Simulation summary

Measurements on W18O49 (P2/m) find a volume of 13.16 Å³/atom (diffraction). According to optB86b-vdW, monoclinic W$_{18}$O$_{49}$ has a volume of 13.3 Å³ per atom.
At the RPBE level, delafossite CuInO$_2$ in R$\bar{3}$m, No. 166 shows a formation energy of -1.00 eV per atom.
Experiment gives ScPt3 (Pm-3m) a volume of 15.50 Å³/atom (diffraction). According to r²SCAN0, L12 ScPt$_3$ has a volume of 15.5 Å³ per atom.
Measurements on NaBH4 (P42/nmc) find a = 4.332 Å (low-temperature tetragonal, below 190 K, X-ray diffraction). At the DFT-r2SCAN level, NaBH4 in P42/nmc shows a lattice constant a of 4.294 Å and a lattice constant c of 5.802 Å.
Experimentally, MnFe2O4 (Fd-3m) has a = 8.457 Å (spinel). At the vdW-DF3-opt2 level, spinel MnFe$_2$O$_4$ in Fd$\bar{3}$m, No. 227 shows a lattice constant a of 8.369 Å.
Experimentally, SrF2 (Fm-3m) has a = 5.8 Å (300 K). According to HSE06+D3, cubic SrF2 in Fm-3m has a lattice constant a of 5.756 Å.
Experiment gives Tl2Ba2CaCu2O8 (I4/mmm) a volume of 14.52 Å³/atom (diffraction). At the RPBE level, Tl$_2$Ba$_2$CaCu$_2$O$_8$ in I4/mmm, No. 139 shows a volume of 16.0 Å³ per atom.
As measured, GaN (P63mc) has a band gap of 3.4 eV (wurtzite, optical). According to DFT-PBEsol, wurtzite GaN in P6$_3$mc, No. 186 has a calculated least direct gap of 1.86 eV.
According to r²SCAN0, YNiAl$_2$ in Cmcm, No. 63 has a volume of 17.6 Å³ per atom.
When Co2TiSi (Fm-3m) is measured, the formation enthalpy is -245.6 kJ/mol (powder, 298 K, high-temperature direct synthesis calorimetry). At the BEEF-vdW level, Co$_2$TiSi in Fm$\bar{3}$m, No. 225 shows a formation energy of -0.65 eV per atom.
According to PBE+D3, triclinic CuWO$_4$ has an isotropic shear modulus of 50.9 GPa, an isotropic Young's modulus of 131 GPa, an isotropic Poisson's ratio of 0.287, an elastic constant C11 of 168 GPa, an elastic constant C12 of 99.5 GPa and an elastic constant C13 of 94.7 GPa.
According to r²SCANh, Hg$_3$AsS$_4$Cl in P6$_3$mc, No. 186 has a volume of 25.1 Å³ per atom.